Calculated properties

1. 2H-molybdenum diselenide: LAK elastic constant C33 31.0 GPa, elastic constant C44 7.3 GPa, elastic constant C66 60.0 GPa; vs lab value: C33 54.9 GPa (femtosecond pump-probe), C44 17.75 GPa (Raman spectroscopy), C66 71 GPa (single crystal, micro-Brillouin light scattering)
2. AsSe₂Tl in P2₁/c, No. 14, at the r2SCAN+rVV10 geometry: HISS calculated band gap 1.62 eV
3. defect stannite HgIn₂Te₄: r2SCANh calculated band gap 1.34 eV; vs lab value: band gap 0.9 eV (defect stannite, single crystal, 300 K, direct, E perpendicular to c, electroreflectance)
4. hcp hafnium: LDA elastic constant C33 215 GPa, elastic constant C44 46.4 GPa, elastic constant C66 57.0 GPa; vs lab value: C33 196.9 GPa (α, hcp, single crystal, 298 K, adiabatic), C44 55.7 GPa (single crystal, 300 K), C66 57.2 GPa (hcp, single crystal, 73 K, contains 4.1 mass% Zr)